Simulation summary

| Formula | Space group | System | experimental value | Theory | Remark | Result |
|---|---|---|---|---|---|---|
| NiRu$_{6}$Al | P4/mmm, tetragonal | - | - | r²SCAN+rVV10 | - | density of states within about 0.2 eV of the Fermi energy 1.186 states/eV per atom |
| Ba4Zr3TiO12 | P4/mmm | at 2 GPa | - | PBEsol | - | electron effective mass m* 0.69 mₑ |
| SnGeSe$_{2}$ | R$\bar{3}$m, rhombohedral | uniaxial strain ∥ [11$\bar{2}$0]: +1% | - | LAK | - | theoretical bandgap 0.00 eV |
| IrSnSe$_{4}$ | P2/m, monoclinic | in the IrSnS$_{4}$ lattice | - | r²SCAN+D3(BJ) | - | density of states within about 0.2 eV of the Fermi energy 0.303 states/eV per atom |
| Mn2Pt5Co | P3m1 | - | - | SevenNet-l3i5 (machine-learned potential) | - | E$_{f}$ -0.02 eV per atom |
| Ge$_{3}$Si$_{3}$C$_{4}$ | Imm2, orthorhombic | +2.25% shear deformation between [010] and [100] | - | r2SCAN | - | density of states within about 0.2 eV of the Fermi energy 0.115 states/eV per atom; energy difference ΔE with respect to the unstrained lattice 1.702 meV/atom; shear stress component 1.901 GPa |
| Ca$_{2}$Zn$_{7}$Al | P$\bar{4}$m2, tetragonal | in the Sr$_{2}$Zn$_{7}$Al lattice | - | PBEsol | - | density of states within about 0.2 eV of the Fermi energy 0.460 states/eV per atom |
| IrSbP | P2$_{1}$/c, monoclinic | - | - | TASK | doubtful | direction-averaged hole mass m$_{h}$ (harmonic mean) 0.326 mₑ |
| Ru$_{3}$CoPtNi | P4mm, tetragonal | - | - | AM05 | - | density of states within about 0.2 eV of the Fermi energy 1.354 states/eV per atom; spin polarization around the Fermi energy -2.84 %; max. atomic spin moment m$_{s}$ 0.883 Bohr magnetons |
| In$_{7}$Te$_{10}$ | R32, rhombohedral | under 4.5 GPa | - | r2SCAN | - | theoretical bandgap 1.19 eV |
| Sc$_{4}$N$_{2}$Te$_{3}$ | Pnma, orthorhombic | uniaxial strain ∥ [100]: +3% | - | PBEsol | - | energy difference ΔE with respect to the unstrained lattice 4.782 meV/atom; uniaxial stress (tension positive) 2.319 GPa |
| Hf$_{3}$Zr$_{2}$TaN$_{6}$ | P3m1, trigonal | - | - | PET-OMAD-S (machine-learned potential) | - | elastic stiffness c44 136.3 GPa; polycrystalline Poisson's ratio ν (Hill average) 0.256; longitudinal acoustic velocity (polycrystalline average) 6.098 km/s; v$_{t}$ (polycrystal) 3.494 km/s; elastic Debye temperature θ$_{D}$ 515.0 K |
| La$_{2}$ZnPtO$_{6}$ | R$\bar{3}$, rhombohedral | - | - | PBEsol | - | volume per atom 12.3 Å³/atom |
| V2Ni | I4/mcm | - | - | PET-OMat-S (machine-learned potential) | - | elastic stiffness c44 76.13 GPa; polycrystalline Poisson's ratio ν (Hill average) 0.340; longitudinal acoustic velocity (polycrystalline average) 6.412 km/s; v$_{t}$ (polycrystal) 3.156 km/s; elastic Debye temperature θ$_{D}$ 450.3 K |
| PtCoCu$_{6}$ | P4/mmm, tetragonal | (001) biaxial strain, ε = +2.4% | - | PBEsol | - | density of states within about 0.2 eV of the Fermi energy 0.764 states/eV per atom; spin polarization around the Fermi energy -57.15 %; max. atomic spin moment m$_{s}$ 1.405 Bohr magnetons; energy difference ΔE with respect to the unstrained lattice 4.438 meV/atom; average in-plane stress (tensile positive) 2.313 GPa |
| Al$_{5}$NAs$_{2}$P$_{2}$ | R3m, rhombohedral | - | - | N12 | - | volume per atom 18.6 Å³/atom |
| Ga$_{4}$AlInN$_{6}$ | Cmmm, orthorhombic | uniaxial strain ∥ [001]: -1.6% | - | r2SCAN | - | energy difference ΔE with respect to the unstrained lattice 2.018 meV/atom; uniaxial stress (tension positive) -4.188 GPa |
| TaIrCo$_{4}$ | F$\bar{4}$3m, cubic | - | - | HSE06 | - | density of states within about 0.2 eV of the Fermi energy 0.449 states/eV per atom; spin polarization around the Fermi energy -80.11 %; max. atomic spin moment m$_{s}$ 2.144 Bohr magnetons |
| ZnSnGePAs | P1, triclinic | (001) biaxial strain, ε = -2% | - | LDA | - | volume per atom 20.3 Å³/atom |
| Ba$_{2}$Al$_{2}$P$_{2}$O | I4/mmm, tetragonal | - | - | BLYP | - | E$_{f}$ -1.21 eV per atom |
| CaZrO$_{3}$ (calcium zirconate) | P4/mbm, tetragonal | - | CaZrO3 (Pm-3m): volume 12.99 Å³/atom (diffraction) | r2SCAN | - | volume per atom 13.2 Å³/atom |
| Si$_{2}$Ge$_{3}$ | R3m, rhombohedral | under 4.5 GPa | - | PBEsol | - | volume per atom 20.5 Å³/atom |
| V$_{3}$Co | Pm$\bar{3}$n, cubic | - | a = 4.675 Å (cubic) | r2SCAN | - | lattice parameter along the a axis 4.615 Å; density ρ 7.153 g/cc; average nearest-neighbor distance ⟨d$_{NN}$⟩ 2.376 Å; smallest first-neighbour distance of vanadium 2.308 Å; d$_{max}$ from V to its first coordination shell 2.826 Å |
| BaZnPb$_{6}$ | P4/mmm, tetragonal | in the BaZnIn$_{6}$ lattice | - | r²SCAN+SOC | doubtful | density of states within about 0.2 eV of the Fermi energy 0.379 states/eV per atom |